Simulation summary

PtPb4 [P4/nbm, no. 125], -0.75% biaxial strain in the (100) plane by EAM (force field) -> mean atomic volume 29 Å3/atom; vs measured: unstrained PtPb4 (P4/nbm): volume 26.55 Å³/atom (diffraction)
Ti6AlSiC4 [P-6m2, no. 187] by DFT (r2SCAN) (remark: doubtful: it includes the strain energy of another functional's geometry) -> formation energy per atom -0.9 eV per atom
orthorhombic Ba2SiO4, at 3 GPa by DFT (PBEsol) (remark: doubtful) -> directionally averaged hole effective mass (harmonic mean) 2.432 m0
ScMn2AlAs [I4mm, no. 107], spins ferromagnetic by DFT (LDA) -> density of states within about 0.4 eV of the Fermi energy 0.737 states/eV per atom, spin polarization near the Fermi level 14.92 %, largest local spin magnetic moment μ_spin 1.785 μB
Sr3Zr2SnO9 [P4/mmm, no. 123], at 3 GPa by DFT (r2SCAN) -> theoretical minimum direct band gap 4.215 eV
InAl3O6 [Cm, no. 8] by MACE-MPA-0 (machine-learned potential) -> polycrystalline shear modulus in the Voigt-Reuss-Hill approximation 56.73 GPa, Hill-averaged Young's modulus 152.0 GPa, VRH Poisson's ratio 0.340, longitudinal wave velocity of the polycrystalline aggregate 7.193 km s⁻¹, S-wave velocity of the polycrystalline material 3.544 km s⁻¹, θD from the mean sound velocity 537.2 K
Ti8CN3 [P2/m] by PET-MAD-S 1.6 (machine-learned potential) -> mean atomic volume 12 Å3/atom
CoB [Pnma, no. 62], -2.4% uniaxial strain along [100] by DFT (PBEsol) -> mean atomic volume 7 Å3/atom; vs measured: unstrained CoB (Pnma): volume 7.86 Å³/atom (diffraction)
Ni2FeClBr5 [P3m1, no. 156] by DFT (r2SCAN) -> theoretical E_gap 0.0 eV
hexagonal Mg2Ni, +2.4% biaxial strain in the (10-10) plane by revPBE -> density of states within about 0.4 eV of the Fermi energy 0.543 states/eV per atom
Ge2SbGaTe5 [P3m1], +1.5% biaxial strain in the (0001) plane, other dimensions held by DFT (LDA) -> density of states within about 0.2 eV of the Fermi energy 0.275 states/eV per atom
Ni2InSb [P21, no. 4] by DFT (r2SCAN) -> mean atomic volume 16 Å3/atom
TiS2 [P42/nmc, no. 137], at 4 GPa by DFT (PBEsol) -> cell parameter a 4.131 angstrom, cell parameter along the c axis 5.941 angstrom, mass per unit volume 3.668 g/cc, mean nearest-neighbor separation 2.382 angstrom, smallest separation between any titanium atom and another atom 2.382 angstrom; vs measured: TiS2 (P-3m1) at ambient pressure: density 3.28 g/cm³
FeCoNi [P2/m, no. 10], +0.8% uniaxial strain along [001] by DFT (PBE) -> density of states within about 0.2 eV of the Fermi energy 0.828 states/eV per atom, spin polarization near the Fermi level -62.87 %, largest local spin magnetic moment μ_spin 2.655 μB, strain energy Es 0.662 meV atom⁻¹, uniaxial stress σ (positive in tension) 2.417 GPa
Pt7NiGe4Si4 [Pm], +1.5% biaxial strain in the (001) plane, other dimensions held by DFT (PBE) -> density of states within about 0.4 eV of the Fermi energy 0.299 states/eV per atom, strain energy Es 6.899 meV atom⁻¹, average in-plane stress (tensile positive) 4.649 GPa
Mg3ZnO4 [P4/mmm, no. 123], -2.4% uniaxial strain along [001] by DFT (PBE) (remark: without LO-TO splitting) -> highest-frequency Γ mode without LO–TO splitting 622 cm^-1